Simulation summary

Calculations on ZnS in P3m1, trigonal with Stillinger-Weber (force field) yield a volume of 20 Å³ per atom. Experiment gives ZnS (10-layer polytype, P63mc) a volume of 19.76 Å³/atom (diffraction).
Calculations on PtAgF6 in C2/m with DFT-PBEsol yield a volume of 15 Å³ per atom.
Calculations on LN-type SnZnO<sub>3</sub> ((11-20) biaxial strain, ε = +1.5%) with rigid-ion Morse (force field) yield a volume of 11 Å³ per atom.
With r²SCAN+D3(BJ), we obtain for C<sub>6</sub>H<sub>9</sub>BF<sub>3</sub>NO in P2<sub>1</sub>/c, monoclinic a volume of 9 Å³ per atom. Experimentally, it has a volume of 9.22 Å³/atom (98 K, diffraction).
With GFN1-xTB (tight binding), we obtain for Ga<sub>7</sub>P<sub>6</sub>Sb in R3m, rhombohedral a volume of 23 Å³ per atom.
Calculations on PtSn<sub>2</sub>TiS<sub>8</sub> in Cm, monoclinic (at p = 4 GPa) with rev-vdW-DF2 yield a volume of 19 Å³ per atom.
Calculations on CrCa<sub>3</sub>O<sub>6</sub> in R3, rhombohedral with MACE-MPA-0 (machine-learned potential) yield a volume of 13 Å³ per atom.
With SOGGA11-X, we obtain for YbI<sub>2</sub> in Pnnm, orthorhombic a volume of 42 Å³ per atom.